Simulation summary

orthorhombic yttrium scandium oxide (Y3ScO6) (Cmc21) was studied in PW91 (remark: doubtful: it includes the strain energy of another functional's geometry), where its ΔE (vs. P3m1 phase) equals -45.12 meV per atom.
Within DFT (PBE), monoclinic YLaSi2O7 (C2) (cell parameters taken from YLuSi2O7) is found to have a directionally averaged hole effective mass (harmonic mean) of 1.415 m0.
Within MACE-MPA-0 (machine-learned potential), ScTaReZn (F-43m) is found to have a wavenumber of the lowest-lying optical phonon at the Brillouin zone centre (negative if imaginary) of 124.7 cm^-1.
tetragonal potassium nickel oxide (K2NiO2) (I4/mmm) ((001) in-plane biaxial strain of -3.6%) was studied in PW91, where its wavenumber of the lowest-lying optical phonon at the Brillouin zone centre (negative if imaginary) equals 92.41 cm^-1.
trigonal Cd5MnS5Se (P3m1) (external pressure of 0.5 GPa) was studied in DFT (PBE), where its mean atomic volume equals 26 Å³/atom.
orthorhombic lithium carbide (LiC) (Immm) (uniaxial [001] strain of +3%) was studied in DFT (PBE), where its distance from Li to its farthest first-shell neighbor equals 2.632 Å and its average transverse strain equals -0.403 %.
Within MACE-MPA-0 (machine-learned potential), orthorhombic tantalum titanium silicide (Ta3TiSi8) (C222) (uniaxial [010] strain of -1.2%) is found to have an energy difference ΔE with respect to the unstrained lattice of 2.478 meV per atom and a uniaxial normal stress (compression negative) of -4.619 GPa.
Within PW91, rhombohedral gold aluminum telluride (AuAlTe2) (R-3m) is found to have a calculated energy band gap of 0.0 eV.
Within MACE-MPA-0 (machine-learned potential), tetragonal lithium disilicate (I41/a) is found to have a ΔE_f of -2.7 eV atom⁻¹. Measurements on Li2Si2O5 (phase not stated) find a formation enthalpy of -586.8 kcal/mol (single crystal, 298 K).
CdZnO2 (Cm) (+2% biaxial strain in the (001) plane) was studied in PET-MAD-S 1.6 (machine-learned potential), where its mean atomic volume equals 14 Å³/atom.
monoclinic ordered Ga2.5Al0.5NP2 (Cm) (uniaxial [010] strain of -2%) was studied in DFT (PBEsol), where its mean atomic volume equals 17 Å³/atom.
cubic AsTe (Fm-3m) ((111) in-plane biaxial strain of -1%) was studied in DFT-LDA, where its mean atomic volume equals 25 Å³/atom.
Within DFT-LDA, Mo3ReS5Se3 (P3m1) (+1.6% biaxial strain in the (0001) plane, other dimensions held) is found to have a calculated energy band gap of 0.0 eV.
Within DFT (PBE), trigonal ordered Mg0.5Zn0.5O (P3m1) (P3m1 atomic arrangement with 50% mixed pairs) is found to have a mean atomic volume of 12 Å³/atom.
tetragonal tantala (I4/mmm) (external pressure of 5 GPa) was studied in DFT (PBE), where its calculated energy band gap equals 1.8 eV. As measured, Ta2O5 (phase not stated) has a band gap of 4.0 eV (n-type).
A sheet of YCl3 (-0.75% biaxial strain in its plane) was studied in HSE06@PBE, where its calculated direct gap E_g,dir equals 6.704 eV.
bcc molybdenum was studied in DFT-LDA, where its DOS near E_F (about ±0.2 eV) equals 0.641 states/eV per atom and its ⟨v_F⟩ equals 7.734 10⁵ m/s.
Rb2AgInBr6 (Fm-3m) (-2.4% biaxial strain in the (001) plane) was studied in PET-OMat-S (machine-learned potential), where its mean atomic volume equals 34 Å³/atom.
trigonal ordered In0.5Ga0.5Sb (P3m1) (uniaxial [11-20] strain of -2%) was studied in PET-OMAD-S (machine-learned potential), where its wavenumber of the lowest-lying optical phonon at the Brillouin zone centre (negative if imaginary) equals 32.67 cm^-1.
MnPd (Pm-3m) (on the lattice of MnHg) was studied in DFT-LDA, where its DOS near E_F (about ±0.4 eV) equals 0.631 states/eV per atom and its largest local spin magnetic moment μ_spin equals 4.134 μ_B. Measurements on unstrained MnPd (CuAuI type, P4/mmm) find an ordered moment of 4.4 μB (for Mn, 298 K, neutron diffraction).
tetragonal nickel (I4/mmm) (external pressure of 4 GPa) was studied in DFT-LDA, where its ⟨v_F⟩ equals 3.232 10⁵ m/s and its largest local spin magnetic moment μ_spin equals 0.597 μ_B. Experimentally, Ni (Fm-3m) at ambient pressure has an ordered moment of 0.62 μB (for Ni, neutron scattering).
Within DFT (PBE), BaTiO3 (Amm2) is found to have a mean atomic volume of 14 Å³/atom. When BaTiO3 (Amm2) is measured, the volume is 12.85 Å³/atom (diffraction).
orthorhombic ordered CdS0.25Te0.75 (Pmm2) (cell parameters taken from Hg4STe3) was studied in SevenNet-l3i5 (machine-learned potential), where its bulk modulus K equals 34 GPa.
tetragonal ordered InP0.5Sb0.5 (P-4m2) was studied in r2SCAN+rVV10, where its DOS near E_F (about ±0.2 eV) equals 0.377 states/eV per atom.